DFT results

We ran PBEsol on Ge2BiSbTe5 in P1 (P1 order with 44% unlike pairs) and found that its energy relative to the Cm order is -2.745 meV/atom.
When NbLuO4 in No. 115 (at 8 gigapascals) is calculated with r²SCAN, the hole mass (harmonic mean over directions) is 1.441 m_e.
We ran SCAN on ScGaB2N4 in P-42m (+1.6% uniaxial strain along [110], other dimensions held) and found that its mean electron effective mass is 1.00 m_e.
We ran r²SCAN on CdZn2Hg3S3Se3 in No. 157 and found that its formation energy is -0.54 eV/atom.
We ran MACE-MPA-0 (machine-learned potential) on TaTiN2 in P-6 (remark: without LO-TO splitting) and found that its highest zone-center phonon frequency is 563 cm-1.
We ran PBEsol on AlGa2InSb4 in No. 25 (uniaxially strained by -1.5% along [100]) and found that its volume is 29.9 Å³/atom.
When GeBi2In2S7 in No. 164 is calculated with rev-vdW-DF2, the theoretical band gap is 0.46 eV.
When TaPO5 (P21/c) is measured, the volume is 14.08 Å³/atom (diffraction). We ran PBEsol on TaPO5 in No. 15 and found that its volume is 12.9 Å³/atom.